Simulation summary

When the (110) surface of GaP (F-43m) is measured, the ionisation energy is 6.01 eV ((110) face). With HSE06@PBE, we obtain for a (110)-oriented surface of zinc-blende gallium monophosphide in F-43m, No. 216 (slab thickness = 15.4 Å) an ionization potential of 5.7 eV.

In experiments on CdAl2Se4 (I-4), the optical gap is 2.95 eV (assuming a direct transition, at room temperature, by optical transmittance and reflectance, on a single crystal). With HSE06@PBE, we obtain for spinel cadmium aluminum selenide a theoretical band gap of 2.5 eV.